Calculated properties

Formula & Space group & Case & Method & Remark & Result & expt. \\
\hline
ordered Hf$_{1.5}$Zr$_{0.5}$CN & R3m, #160 & neutral vacancy on the C sublattice (V$_{C}$) (next to 6 Hf), supercell of 32 atoms & r2SCAN meta-GGA & - & mean outward displacement of first-shell atoms from the defect site 0.054 Å; maximum atomic displacement in the host lattice 0.056 Å & - \\
Ti$_{2}$Ni$_{2}$Sn(100) surface & P4$_{2}$/mnm, #136 & film thickness 10.1 Å & MACE-MPA-0 (machine-learned potential) & - & surface formation energy 1.7 J/m2 & - \\
IrPd$_{3}$As$_{8}$(0001) surface & R$\bar{3}$, #148 & film thickness 3.5 Å & HISS & doubtful: the cells may differ in a second way, such as a distortion that only some of them made, so their differences needn't come from the stated change & vacuum work function 5.1 eV & - \\
GaAl$_{2}$N$_{3}$ & Cc, #9 & - & r2SCAN meta-GGA & - & volume per atom 11 Å³ per atom & - \\
Co$_{3}$Pt & I4/mmm, #139 & - & MACE-MPA-0 (machine-learned potential) & - & Voigt–Reuss–Hill shear modulus 114.4 GPa; VRH Young's modulus 292.7 GPa; elastic modulus C$_{11}$ 328.5 GPa; elastic modulus C$_{12}$ 169.4 GPa; elastic modulus C$_{13}$ 164.9 GPa; elastic modulus C$_{33}$ 336.4 GPa & - \\
HfFe$_{4}$Ge$_{2}$ & P4$_{2}$/mnm, #136 & - & r2SCAN meta-GGA & - & net magnetization 1.4 μB/atom & - \\
TeSe(010) surface & P2$_{1}$2$_{1}$2$_{1}$, #19 & film thickness 9.9 Å & DFT-LDA & - & density of states within about 0.2 eV of the Fermi energy 0.304 states/eV per atom & - \\
In$_{4}$Bi$_{3}$SbO$_{8}$ & R$\bar{3}$m, #166 & - & DFT-LDA & doubtful & density of states within about 0.4 eV of the Fermi energy 0.191 states/eV per atom & - \\
B31 nickel monosilicide & - & - & GGA-PBEsol & - & volume per atom 12 Å³ per atom & volume = 12.09 Å³/atom (diffraction) \\
Sr$_{4}$As$_{2}$Te & Fd$\bar{3}$m, #227 & Ba dopant on a Sr site (Ba$_{Sr}$), x_Ba = 12.5% & HSE06 hybrid DFT & - & unit-cell parameter a 13.34 Å; average distance from the dopant site to its 4 nearest neighbors 3.278 Å; relative change in volume per atom 1.892 % & - \\
Li$_{5}$AgCu & Imm2, #44 & - & GGA-PBEsol & - & volume per atom 15 Å³ per atom & - \\
Bi$_{2}$Sb$_{2}$Te$_{3}$(11$\bar{2}$0) surface & R$\bar{3}$m, #166 & film thickness 8.7 Å & PBEsol+D3(BJ) & - & EA 4.3 eV & - \\
AuAg$_{2}$ & I4$_{1}$/amd, #141 & - & GGA-PBEsol & doubtful: it relaxed to a cell whose proportions differ from the given one's by over 8% & density of states within about 0.4 eV of the Fermi energy 0.298 states/eV per atom & - \\
LaCo$_{4}$B & P6/mmm, #191 & Ba dopant on a La site (Ba$_{La}$) (20-fold site), 1 of 6 replaced & SOGGA & - & density of states within about 0.4 eV of the Fermi energy 1.175 states/eV per atom; spin polarisation near the Fermi level -60.39 %; total magnetization of the cell 21.76 Bohr magnetons; largest local magnetic moment (spin contribution) 1.695 Bohr magnetons & - \\
CaIr$_{2}$Sn$_{2}$ & Cmme, #67 & Zr dopant on a Ca site (Zr$_{Ca}$), 1 of 6 replaced & vdW-DF3-opt2 & doubtful: it includes the strain energy of another functional's geometry & substitution energy E$_{sub}$ 0.7 eV & - \\
TlHBr$_{2}$(100) surface & I4/mcm, #140 & film thickness 7.3 Å & SevenNet-0 (machine-learned potential) & doubtful: the reference from which the result counts may be unsound & surface formation energy 0.0 J/m2 & - \\
TiCu$_{6}$Al$_{6}$ & C2/m, #12 & neutral vacancy on the Cu sublattice (V$_{Cu}$) (site 1 of 2), pure-element reservoirs, 26-atom supercell & r2SCAN meta-GGA & - & defect formation enthalpy ΔH$_{f}$ 1.3 eV & - \\
MgHg$_{2}$Te$_{3}$(010) surface & Imm2, #44 & film thickness 20.6 Å & HSE06 hybrid DFT & - & EA 4.4 eV & - \\
MnPtSe$_{3}$S & Pm, #6 & - & SCAN+rVV10 & doubtful: the cell isn't fully relaxed & formation enthalpy -0.6 eV atom⁻¹ & - \\
CoPtCu$_{4}$(10$\bar{1}$0) surface & P$\bar{3}$m1, #164 & film thickness 6.7 Å & optPBE-vdW & doubtful: it includes the strain energy of another functional's geometry & surface formation energy 1.7 J/m2 & - \\
Ba$_{5}$In$_{2}$Sn & Fmmm, #69 & Ga dopant on a Sn site (Ga$_{Sn}$), 1 of 4 replaced & HSE06 hybrid DFT & - & density of states within about 0.4 eV of the Fermi energy 0.844 states/eV per atom & - \\
Ba2Ag & P31m & neutral Ag vacancy (site 1 of 2), 27-atom cell & GGA-PBEsol & - & mean outward displacement of first-shell atoms from the defect site 0.007 Å; maximum atomic displacement in the host lattice 0.181 Å & - \\
CsICl$_{6}$(11$\bar{2}$0) surface & R$\bar{3}$m, #166 & film thickness 5.0 Å & HSE06 hybrid DFT & - & EA 4.7 eV & - \\
Lu$_{2}$MoO$_{6}$ & I$\bar{4}$2m, #121 & - & PET-MAD-S 1.6 (machine-learned potential) & - & elastic modulus C$_{44}$ 38.39 GPa; Poisson's ratio (Voigt–Reuss–Hill average) 0.350; longitudinal wave velocity of the polycrystalline aggregate 5.110 km/s; transverse elastic wave velocity in the polycrystal 2.455 km/s; Debye temperature from elastic constants 345.6 K & - \\